DFT results

Q: What does PET-OMat-S (machine-learned potential) give for WMoAl10 (P312)?
A: The bulk modulus B is 143 GPa.

Task: estimate the MEAM (force field) result for Fe₂Co₃Ni₃ (P4̄m2, No. 115).
Answer: bulk modulus B 200 GPa

Task: estimate the PET-OMat-S (machine-learned potential) result for CSi11 (R3).
Answer: bulk modulus B 94 GPa

Q: What does PET-OMAD-S (machine-learned potential) give for ZrTeO4F2 (Pmmm)?
A: The bulk modulus B is 114 GPa.

Q: What does PET-OMAD-S (machine-learned potential) give for SnSi2 (P-3m1) (on the lattice of GeSi2)?
A: The bulk modulus B is 128 GPa.

Task: estimate the PET-OMat-S (machine-learned potential) result for Al₃Ta₃As₈ (P6̄, No. 174).
Answer: bulk modulus B 29 GPa

Task: estimate the PET-OMat-S (machine-learned potential) result for ReFeB₈ (C2/m, No. 12).
Answer: bulk modulus B 269 GPa

Task: estimate the rigid-ion Morse (force field) result for ZrGeO₄ (P4/nbm, No. 125).
Answer: bulk modulus B 262 GPa
In the lab, ZrGeO4 (I41/a) shows a bulk modulus of 238 GPa (high-pressure angle-dispersive powder X-ray diffraction).

Q: What does MACE-MPA-0 (machine-learned potential) give for RuNiSi₄ (R3̄m, No. 166)?
A: The bulk modulus B is 154 GPa.

Task: estimate the PET-OMat-S (machine-learned potential) result for Ir₂Pd₄Ge₂Si (Pm, No. 6).
Answer: bulk modulus B 160 GPa

Q: What does MACE-MPA-0 (machine-learned potential) give for Fe₅Mn (P3̄m1, No. 164)?
A: The bulk modulus B is 60 GPa.

Task: estimate the DFT-PBE result for Sn₃N₄ (I4̄3d, No. 220).
Answer: bulk modulus B 81 GPa
Experiment gives Sn3N4 (γ, spinel, Fd-3m) a bulk modulus of 149 GPa (equation of state).

Task: estimate the MACE-MPA-0 (machine-learned potential) result for LuGaAl₂O₆ (R3, No. 146).
Answer: bulk modulus B 192 GPa

Q: What does DFT-PBEsol give for PdNiGeSi (Pm)?
A: The bulk modulus B is 162 GPa.

Q: What does PBE+D3(BJ) give for Zr₂S₃Se (P3m1, No. 156)?
A: The bulk modulus B is 40 GPa.

Task: estimate the PET-OMat-S (machine-learned potential) result for GeSi₅ (P3m1, No. 156) (keeping the SnSi₅ lattice).
Answer: bulk modulus B 57 GPa

Q: What does DFT-PBEsol give for YHg (Pm3̄m, No. 221)?
A: The bulk modulus B is 74 GPa.

Task: estimate the PET-OMat-S (machine-learned potential) result for TiMoN₂ (P3̄m1, No. 164).
Answer: bulk modulus B 304 GPa

Task: estimate the MACE-MPA-0 (machine-learned potential) result for Hf₃Ti₃NiAl₂ (Amm2, No. 38).
Answer: bulk modulus B 124 GPa

Q: What does DFT-r2SCAN give for ZnTi (Pm3̄m, No. 221) (keeping the ZnLi lattice)?
A: The bulk modulus B is 164 GPa.

Q: What does DFT-PBEsol give for Fe₃Si (Pm3̄n, No. 223)?
A: The bulk modulus B is 200 GPa.

Task: estimate the MACE-MPA-0 (machine-learned potential) result for Cu₂InAlO₄ (P3̄m1, No. 164).
Answer: bulk modulus B 130 GPa

Task: estimate the PET-OMat-S (machine-learned potential) result for TaZn₂ (Fd3̄m, No. 227) (keeping the HfZn₂ lattice).
Answer: bulk modulus B 103 GPa

Task: estimate the SevenNet-l3i5 (machine-learned potential) result for FeCoPtNi (Pmmm, No. 47).
Answer: bulk modulus B 203 GPa